{"compound": "Pd5Ag2Te", "space_group": "I4mm", "method": "HSE03+SOC", "average volume per atom [A^3/atom]": 16.6}
{"compound": "C₁₂H₁₀Cl₂HgN₂O₄", "space_group": "P-1", "system": "at 1 GPa", "expt.": "C12H10Cl2HgN2O4 (P-1) at ambient pressure: volume = 11.63 Å³/atom (298 K, diffraction)", "method": "PET-OMat-S+D3(BJ) (machine-learned potential)", "average volume per atom [A^3/atom]": 10.5}